[r2SCAN] Zr6P2O in C2/m, (310) surface: adsorption energy E_ads of H at the r2SCAN level = -1.42 eV
[DD-r²SCANH with spin-orbit coupling] AcNaS2 in I41/amd: smallest vertical gap relative to the band gap Eg, both from DD-r2SCANH = 0.04 eV
[r2SCAN] SrP in P-62m: volume per atom = 28.5 A^3/atom [experiment: volume 28.14 Å³/atom (diffraction)]
[HSE06 with spin-orbit coupling] calcite-type GaBO3 in R-3c: computed bandgap energy = 6.25 eV
[r²SCAN+rVV10] DyFeB in P4/nmm, (001) surface: workfunction = 3.41 eV
[r2SCAN] Al13Fe3 in R3c: ρ = 3.77 g/cm³, decomposition energy (negative if stable) = 15 meV atom⁻¹, cohesive energy per atom = 3.95 eV per atom, density of states at the Fermi energy = 0.42 per eV per atom
[r²SCAN+U] FeMg2F6 in P42/mnm: compression modulus = 107 GPa
[LDA] W5Si3 in I4/mcm, (112) surface: surface energy σ = 2.69 J/m^2
[the study of doping limits (r²SCAN, against HSE06's band edges)] ordered Sr0.8Ca0.2O in C2/m: p-type Fermi-level pinning energy above the valence-band maximum = 0.24 eV, n-type doping limit below the conduction band minimum = -0.24 eV
[r2SCAN] Ru2Sr2O7 in Fd-3m: largest local moment = 1.43 μ_B, μ_0M_s = 0.01 T, abs((N_↑ − N_↓)/(N_↑ + N_↓)) at EF = 61 %, FM stabilisation energy against the most favourable competing order = -93 meV per magnetic atom
[PBEsol] pyrite-type rhodium ditelluride(110) slab: surface energy σ = 0.71 J/m^2
[r2SCAN] Ir2MgPr2(011) slab in Immm: workfunction = 3.31 eV
[r2SCAN] WSb2O6(101) slab in P-1: surface energy σ = 0.47 J/m^2
[r²SCAN+rVV10] Ga3Cu2Y in C2/m: magnetic moment = 0.00 μB/atom
[r²SCAN+rVV10] MgRb4F6 in R-3c: computed bandgap energy = 6.45 eV
[HSE06] CdAg2SiSeS3 in Cm: computed smallest direct gap = 1.99 eV, computed electronic band gap Eg with SOC included = 1.84 eV, ρ = 4.74 g/cm³, decomposition energy (negative if stable) = 28 meV atom⁻¹
[HSE06+D3] SnMgF4 in C2: magnetic moment = 0.00 μB/atom
[r²SCAN+rVV10] moncheite (platinum ditelluride): sliding energy barrier = 7.90 meV/Å², barrier height for layer gliding (at the higher-barrier gap where there are two) = 7.90 meV/Å²
[r²SCAN+rVV10] CdBi4Se7 in P-3m1: G = 21 GPa, Young's modulus E = 52 GPa
[r2SCAN] half-Heusler TbNiSb in F-43m: G = 62 GPa, Young's modulus E = 153 GPa
[PBEsol] Hf4SiC2 in Cmcm: magnetic moment = 0.00 μB/atom
[PBEsol] Ga3Ni4Ge in R3: G = 74 GPa, Young's modulus E = 194 GPa
[r2SCAN] Ni4Nb4TaP4 in I4/m: contribution of {001} to the surface area of the equilibrium crystal shape (ECS) = 2.4 %
[r²SCAN+rVV10] ScBiSe in P4/nmm, neutral missing scandium atom (v_Sc): vacancy-induced change in total magnetic moment = 0.00 μ_B